When CoAlH6 (R-3) is calculated with HSE, the computed minimum direct band gap is 3.74 eV.

When CdZnS2 (Pmc21) is calculated with HSE, the computed minimum direct band gap is 2.66 eV.

We ran HSEsol on Ag2TeS3 (Cc) and found that its computed minimum direct band gap is 2.21 eV, its computed band gap with SOC is 2.09 eV, its D_calc is 5.35 g cm⁻³ and its energy relative to the most stable decomposition products is -24 meV atom⁻¹.

When FeO2 (I-42d) is calculated with HSE, the computed minimum direct band gap is 1.64 eV and the D_calc is 3.18 g cm⁻³.

When ZnSO4 (C2221) is calculated with GGA-PBE, the computed minimum direct band gap is 4.51 eV.

We ran HSE on HgCdS2 (R3m) and found that its computed minimum direct band gap is 1.12 eV.

When KH2AsO4 (Fdd2) is calculated with r²SCAN, the computed minimum direct band gap is 4.85 eV.

We ran r²SCAN on LiBaF3 (P63/mmc) and found that its computed minimum direct band gap is 7.68 eV. Experimentally, LiBaF3 (Pm-3m) has a band gap of 9.8 eV.

When NaNbO3 (P21/c) is calculated with GGA-PBE, the computed minimum direct band gap is 3.16 eV. Experimentally, NaNbO3 (Pbcm) has a smallest direct gap of 4.45 eV (295 K, spectroscopic ellipsometry).

When beta-SrCN2 is calculated with HSE, the computed minimum direct band gap is 5.36 eV.

When PtAl2Te4 (I4/m) is calculated with r²SCAN, the computed minimum direct band gap is 1.78 eV.

We ran HSE on K2PdAs2 (Cmcm) and found that its computed minimum direct band gap is 1.61 eV.

When CdMnOF2 (Cc) is calculated with r2SCAN+U, the computed minimum direct band gap is 1.41 eV.

When MgMnO2 (C2/c) is calculated with PBE+U, the computed minimum direct band gap is 2.31 eV.

When VOBr2 (C2) is calculated with r2SCAN+rVV10, the computed minimum direct band gap is 1.42 eV.

We ran HSEsol on BaPb2F6 (P3) and found that its computed minimum direct band gap is 5.29 eV, its computed band gap with SOC is 4.73 eV, its D_calc is 7.67 g cm⁻³ and its energy relative to the most stable decomposition products is 34 meV atom⁻¹.

We ran HSE on RbFeSe2 (I-4m2) and found that its computed minimum direct band gap is 1.88 eV.

When LiHfRhSn (F-43m) is calculated with HSE, the computed minimum direct band gap is 2.30 eV.

When AgCdF3 (R3c) is calculated with HSE, the computed minimum direct band gap is 3.13 eV.

When Li3Sc(BO3)2 (P21/c) is calculated with HSE, the computed minimum direct band gap is 6.75 eV.

When Sr3GaP3 (Cmce) is calculated with HSE, the computed minimum direct band gap is 1.38 eV.

We ran HSE on TlBr (R3m) and found that its computed minimum direct band gap is 3.42 eV. As measured, TlBr (Pm-3m) has a smallest direct gap of 3.05 eV (optical).

We ran HSE on MoTeSe (P-6m2) and found that its computed minimum direct band gap is 0.79 eV.

We ran HSE on Lu2(SO4)3 (C2) and found that its computed minimum direct band gap is 7.40 eV.